Task: estimate the HSE06 result for In2Cu2Hf2Se5S in Pm.
Answer: calculated smallest direct gap 0.929 eV

Q: What does HSE06+D3(BJ) give for CuO2F in C222_1 ((001) plane strained biaxially by -2%) (remark: doubtful)?
A: The calculated smallest direct gap is 0.884 eV.

Q: What does HSE06 give for Tl2PbBr4 in C2/m (-1.2% [100] uniaxial strain)?
A: The calculated smallest direct gap is 2.968 eV, the strain-induced change in total energy is 0.103 meV atom⁻¹ and the uniaxial stress (+ tensile, − compressive) is -0.061 GPa.

Task: estimate the LDA result for SrHfO3 in P63mc (at 15 GPa).
Answer: calculated smallest direct gap 2.372 eV
When SrHfO3 (Pnma) is measured, the band gap is 6.1 eV (film, spectroscopic ellipsometry).

Task: estimate the r2SCAN+D3(BJ)-ATM result for C4H4O2 in P2_1.
Answer: calculated smallest direct gap 3.936 eV

Task: estimate the HSE06 result for SrPbCr2O8 in I-4m2 (on the lattice of SrCaCr2O8).
Answer: calculated smallest direct gap 3.588 eV, elastic modulus C11 150.4 GPa, elastic modulus C12 29.91 GPa, elastic modulus C13 57.51 GPa, elastic modulus C33 226.6 GPa and elastic modulus C44 21.37 GPa

Q: What does HSE06 give for K2PbHfSe4 in P2/m?
A: The calculated smallest direct gap is 1.306 eV.

Q: What does B3LYP give for Cd4HgZnS6 in P3m1 (on the lattice of Cd4HgZnSe6)?
A: The calculated smallest direct gap is 1.712 eV.

Task: estimate the DD-PBE0 result for InAlCl6 in C2 (+1.5% [100] uniaxial strain).
Answer: calculated smallest direct gap 6.684 eV and 50th-percentile optical transition energy 12.50 eV

Q: What does GW (G0W0 from HSE06) give for S in C2/m (at 4 GPa)?
A: The calculated smallest direct gap is 1.829 eV.

Q: What does WC give for MgLa2ZrO6 in R-3 ((0001) plane strained biaxially by +1.5%)?
A: The calculated smallest direct gap is 4.166 eV.

Task: estimate the DD-r2SCANH result for LaF2I in R-3m ((0001) plane strained biaxially by +3%).
Answer: calculated smallest direct gap 6.042 eV

Task: estimate the r2SCAN0 result for Ag2MgSiO4 in I-4.
Answer: calculated smallest direct gap 3.818 eV and 50th-percentile optical transition energy 11.50 eV

Task: estimate the PBE0@PBE result for LaSO in Cmce ((010) plane strained biaxially by -3.6%).
Answer: calculated smallest direct gap 4.069 eV

Q: What does M08-HX give for Cs2TiBr4I2 in C2/m (on the lattice of Rb2TiBr4I2)?
A: The calculated smallest direct gap is 5.106 eV.

Task: estimate the vdW-DF-C09 result for Pb3SnTe4 in C2/m ((001) plane strained biaxially by +1%).
Answer: calculated smallest direct gap 0.604 eV